DFT results

Task: estimate the vdW-DF3-opt2 result for AlB2-type chromium diboride (remark: in its own antiferromagnetic order).
Answer: total magnetic moment per atom 0.00 μ_B/atom

Q: What does B3LYP give for tetragonal potassium azide?
A: The cell volume per atom is 17.5 Å³/atom.
When KN3 (I4/mcm) is measured, the volume is 16.62 Å³/atom (diffraction).

Task: estimate the SCAN result for V [Im-3m].
Answer: unit-cell parameter a 2.974 Å
In the lab, V (Im-3m) shows a = 3.039 Å (bcc, 298 K).

Q: What does PBE give for CrB-type niobium monoboride?
A: The compressional wave velocity vp is 8.41 km/s, the transverse elastic wave velocity is 5.17 km/s and the Debye temp. is 751 K.
Measurements on it find a Debye temperature of 566 K (calorimetric, traces of Nb3B2, low-temperature specific heat).

Task: estimate the LDA result for skutterudite rhodium triarsenide.
Answer: cell volume per atom 18.5 Å³/atom
Experimentally, it has a volume of 18.86 Å³/atom (diffraction).

Q: What does r²SCAN, corrected for spin-orbit coupling give for orthorhombic BaI2 [Pnma]?
A: The E_f is -2.07 eV per atom.
Experimentally, it has a formation enthalpy of -605 kJ/mol (PbCl2 type).

Task: estimate the revPBE result for neodymium zirconium oxide [Fd-3m].
Answer: unit-cell parameter a 10.824 Å
Experiment gives it a = 10.623 Å (pyrochlore, powder XRD).

Q: What does r²SCAN give for dithallium sulfide [R3]?
A: The unit-cell parameter a is 12.358 Å and the unit-cell parameter c is 18.806 Å.
In the lab, it shows a = 12.2, c = 18.17 Å (distorted anti-CdI2 type).

Task: estimate the rVV10 result for zincblende aluminum monophosphide [F-43m].
Answer: cell volume per atom 21.0 Å³/atom

Task: estimate the BEEF-vdW, with its ensemble's spread result for uranium tetraboride [P4/mbm].
Answer: E_f -0.55 eV per atom
As measured, UB4 (P4/mbm) has a formation enthalpy of -245.6 kJ/mol (298 K).

Q: What does evGW0 give for Ge1 In2 Li2 S6 [Cc] (on the r2SCAN structure)?
A: The theoretical lowest direct bandgap is 3.97 eV.
When it is measured, the band gap is 3.45 eV.

Q: What does HSE06 give for bismuth selenide iodide [Pnma] (on the r2SCAN+rVV10 structure)?
A: The theoretical energy band gap is 2.16 eV.
As measured, BiSeI (Pnma) has a band gap of 1.32 eV (SbSI type).

Task: estimate the AM05 result for Bi1 Cu3 S3 [P2₁2₁2₁] (remark: without LO-TO splitting).
Answer: highest phonon wavenumber at q = 0 (without LO–TO splitting) 357 cm-1
Experimentally, Bi1 Cu3 S3 (P212121) has a highest zone-centre phonon of 331 cm⁻¹ (film, Raman).

Task: estimate the revPBE+D3 result for rubidium calcium trifluoride [Pm-3m].
Answer: elastic stiffness c33 98.0 GPa, elastic stiffness c44 20.0 GPa and elastic stiffness c66 20.0 GPa

Task: estimate the G₀W₀@r²SCAN result for Cd1 Ge2 Na2 S6 [Cc] (on the r2SCAN structure).
Answer: theoretical energy band gap 4.09 eV

Task: estimate the revPBE result for dolomite calcium magnesium dicarbonate.
Answer: bulk modulus B 79 GPa
In experiments on CaMg(CO3)2 (R-3), the bulk modulus is 94.9 GPa (dolomite, isotropic polycrystal average).

Q: What does PBEsol give for B3 Cd4 Lu1 O10 [Cm]?
A: The cell volume per atom is 11.7 Å³/atom.
In experiments on it, the volume is 11.77 Å³/atom (293 K, diffraction).

Q: What does MS2 give for MAX-phase chromium aluminium carbide?
A: The compressional wave velocity vp is 8.07 km/s, the transverse elastic wave velocity is 5.00 km/s and the Debye temp. is 733 K.
Measurements on it find a longitudinal speed of sound of 8000 m/s (approximate, from two later studies), a transverse speed of sound of 4770 m/s, or 4.77 km/s (211 MAX phase) and a Debye temperature of 673 K (211 MAX phase, calorimetric).

Q: What does B3LYP give for CdI2-type magnesium diiodide [P-3m1] (remark: it relaxed far from the starting structure)?
A: The theoretical lowest direct bandgap is 5.23 eV.

Q: What does rVV10 give for Ba3P3O10Cl [Pca21]?
A: The cell volume per atom is 16.8 Å³/atom.
Measurements on Ba3P3O10Cl (Pca21) find a volume of 16.64 Å³/atom (293 K, diffraction).

Task: estimate the revPBE result for YbIn3 [Pm-3m].
Answer: cell volume per atom 26.3 Å³/atom
Experimentally, it has a volume of 24.60 Å³/atom (diffraction).

Q: What does B3LYP give for Bi2 Pb1 S4 [Pnma] (remark: it relaxed far from the starting structure)?
A: The theoretical lowest direct bandgap is 2.20 eV.

Q: What does LDA give for Fe1 Ti1 [Pm-3m]?
A: The bulk modulus B is 227 GPa.

Task: estimate the PBE result for B1 Bi3 O9 Te1 [P6₃].
Answer: E_f -1.43 eV per atom